Calculated properties

ZrY₂P₃ (I4/mmm, tetragonal), -1% isotropic strain within the (001) plane | N12 | calculated energy band gap 0.0 eV
BiTaLu₂O₈ (C2, monoclinic) | HSE | calculated energy band gap 2.9 eV
full-Heusler BiAuSr₂ | r2SCAN0 | calculated energy band gap 1.4 eV
LuTi2Ga4 (I4/mmm), +3.6% uniaxial strain along [001] | HSE | calculated energy band gap 0.0 eV
Ru3CuAl2 (P4/mmm) | HSEsol+SOC | calculated energy band gap 0.0 eV
Au₅W (Cmmm, orthorhombic) | PBEsol+SOC | calculated energy band gap 0.0 eV
ZrSc₂MgO₆ (R3, rhombohedral) | DFT-LDA | calculated energy band gap 4.3 eV
MgCd3Te4 (P-43m) | WC | calculated energy band gap 1.0 eV
Nb2MoZn (P4/mmm), -1.5% uniaxial strain along [110] | HSE | calculated energy band gap 0.0 eV
SrCO3 (R3m) | HSE12s | calculated energy band gap 6.7 eV
MgCdHgSeTe2 (P1) | evGW0@r2SCAN | calculated energy band gap 1.5 eV
La2GaAl2Ge (P-6m2), -0.5% biaxial strain in the (0001) plane | mBEEF | calculated energy band gap 0.0 eV
LuLiSTe (P3m1, trigonal) | HSE | calculated energy band gap 2.5 eV
In₂HgSe₄ (P-42m, tetragonal) | revTPSS | calculated energy band gap 0.8 eV; vs measured: In2HgSe4 (I-4): band gap 1.58 eV (experimental column of Table 2)
ZnMg₅O₆ (P-4m2, tetragonal), at 3 gigapascals | DD-r2SCANH | calculated energy band gap 6.0 eV
ordered In₀.₅Al₀.₅Sb₀.₇₅As₀.₂₅ (R3m, rhombohedral) | HSE | calculated energy band gap 0.4 eV
Ti3Mo4 (R-3m) | GGA-PBEsol | calculated energy band gap 0.0 eV
Al₆NbMo (C2/m, monoclinic) | TM | calculated energy band gap 0.0 eV
CaSnCl4 (C2/m), on the lattice of CaSnBr4 | DFT-LDA | calculated energy band gap 2.9 eV
Ag₃AuNi₂ (P4/mmm, tetragonal) | GGA-PBEsol | calculated energy band gap 0.0 eV
NaLi2BiBr6 (R-3), +0.75% biaxial strain in the (0001) plane | r2SCAN+SOC | calculated energy band gap 2.8 eV
NiCs₂F₆ (Fm-3m, cubic) | TPSS | calculated energy band gap 2.0 eV
NbLaCaBaO₆ (I-4, tetragonal) | HISS | calculated energy band gap 5.7 eV
Co₂ZrSc (Cmmm, orthorhombic) | HSE | calculated energy band gap 0.0 eV
AgK₃Rb₂O₂Te (Pmm2, orthorhombic) | HSE | calculated energy band gap 2.6 eV
ZnSiAs₂ (R3m, rhombohedral), at 4.5 gigapascals | HSE | calculated energy band gap 0.0 eV; vs measured: ZnSiAs2 (chalcopyrite, I-42d) at ambient pressure: band gap 1.7 eV (300 K, direct)
LuSc₃O₆ (P3m1, trigonal) | GGA-PBEsol | calculated energy band gap 3.4 eV
Lu₂AsO₂ (I4/mmm, tetragonal) | HSE | calculated energy band gap 0.0 eV
GaBNP (Pmc2₁, orthorhombic), same cell size and shape as AlBNP | HSE | calculated energy band gap 1.0 eV
CaO₃ (Aea2, orthorhombic), +1% isotropic strain within the (001) plane | HSE | calculated energy band gap 4.7 eV
MgZn4S5 (I-4), on the lattice of MgZn4Se5 | HSE | calculated energy band gap 2.9 eV
NiAs-type AlAs (P6₃/mmc, hexagonal) | sX-LDA | calculated energy band gap 0.0 eV; vs measured: AlAs (zinc blende, F-43m): band gap 2.15 eV (300 K, indirect)